First-principles data

crystal & space group & case & theory & result & expt. \\
\hline
Gd$_2$ONF & P2/m, #10 & - & DFT-r2SCAN & formation energy -3.1 eV atom⁻¹ & - \\
Pb2EuSbO6 & R-3 & - & the Hubbard-I limit (on PBEsol, with multiplets scaled to measurement) & energy to transfer an electron from the filled bands into the 4f shell 2.8 eV; lanthanide valence in the Hubbard-I approximation 3 & - \\
CaNi$_2$Pt$_3$ & P6/mmm, #191 & - & DFT-r2SCAN & V/N 16 Å^3/atom & - \\
K$_2$Zr(BO$_3$)$_2$ & R$\bar{3}$m, #166 & - & DFT-HSE06 & V/N 13 Å^3/atom & volume = 12.83 Å³/atom (diffraction) \\
Hg$_3$ZnBr$_4$ & P$\bar{1}$, #2 & - & r²SCAN+D4 & formation energy -0.6 eV atom⁻¹ & - \\
Mg$_2$SnSiP$_4$ & Pm, #6 & - & r²SCANh & calculated lowest direct bandgap 1.42 eV; D$_{calc}$ 2.91 g/cm3; decomposition energy (negative if stable) 53 meV per atom & - \\
Ni$_5$F$_{12}$ & P312, #149 & - & r²SCAN+U & total magnetic moment per atom 0.0 μB/atom & - \\
Fe$_3$O(BO$_3$)$_2$ & P$\bar{1}$, #2 & - & r²SCAN+U & V/N 13 Å^3/atom & - \\
CsCoFeO$_4$ & C2, #5 & - & r²SCAN+U fit to orders & magnon bandwidth from energy mapping 251 meV; Weiss constant from a fit to ordered spin states -2530 K; spin-wave velocity (total-energy mapping) 63.5 km/s; MFA antiferromagnetic transition temperature T_N by energy-mapping analysis 2242 K & - \\
Mn$_3$Co$_3$Ge$_2$S & P$\bar{6}$2m, #189 & - & DFT-PBE & total magnetic moment per atom 1.1 μB/atom & - \\
Cs7Cu2Cl11 & P-1 & element: Cu & PBEsol+U+V & mean linear-response U 8.08 eV; average metal–ligand intersite Hubbard V from linear response 0.13 eV; d-projected weight at the valence-band maximum (VBM) within PBEsol+U+V 1 % & - \\
As$_3$PO$_2$S$_4$ & P$\bar{1}$, #2 & - & r²SCAN+D4 & formation energy -0.6 eV atom⁻¹ & - \\
TlPb2ScS4 & R-3m & - & r²SCAN+rVV10 & modulus of elasticity in shear 25.4 GPa; elastic modulus 65.7 GPa & - \\
Mo3P5 & P-6m2 & - & DFT-r2SCAN & D$_{calc}$ 5.79 g/cm3; decomposition energy (negative if stable) 10 meV per atom; cohesive energy of the solid 4.81 eV atom⁻¹; DOS at E$_F$ 0.13 per eV per atom & - \\
monoclinic Cs₂CuB₂O₅ & Cc, #9 & - & DFT-r2SCAN & largest atomic magnetic moment 0.68 μ_B; magnetization 0.00 T; magnetic energy difference ΔE = E$_{other}$ − E$_{FM}$ (lowest-energy other order) -2 meV per magnetic atom & - \\
Li$_2$Y$_3$CuGe$_3$ & R3m, #160 & - & DFT-r2SCAN & V/N 20 Å^3/atom & - \\
KMgSb & P4/nmm & gap: HSE06, wavelength: 589, thickness: 500 & DFT-r2SCAN & calculated Kane energy at the minimum direct band gap 0.00 eV & - \\
LuFe$_2$Ge$_2$ & I4/mmm, #139 & - & DFT-r2SCAN & total magnetic moment per atom 1.1 μB/atom & - \\
PdBr2 & C2/m & - & r²SCAN+rVV10 & V/N 27 Å^3/atom & PdBr2 (C2/c): volume = 27.39 Å³/atom (diffraction) \\
Hf2Ti3Os & P3112 & - & DFT-r2SCAN & largest atomic magnetic moment 0.74 μ_B; magnetization 0.00 T; Fermi-level spin polarization magnitude 0.0 %; magnetic energy difference ΔE = E$_{other}$ − E$_{FM}$ (lowest-energy other order) -22 meV per magnetic atom & - \\
Cs$_2$LiFeO$_4$ & I$\bar{4}$m2, #119 & - & DFT-r2SCAN & V/N 18 Å^3/atom & - \\
Nb$_2$W$_{13}$Pd$_3$In$_2$ & P4/mmm, #123 & no spin & DFT-r2SCAN & D$_{calc}$ 15.81 g/cm3; cohesive energy of the solid 6.80 eV atom⁻¹; DOS at E$_F$ 0.465 per eV per atom & - \\
CuNi(OH)$_6$ & P1, #1 & - & r²SCAN+U+rVV10 & total magnetic moment per atom 0.0 μB/atom & - \\
CrPdPt & P4/mmm, #123 & - & DFT-PBE & formation energy -0.2 eV atom⁻¹ & - \\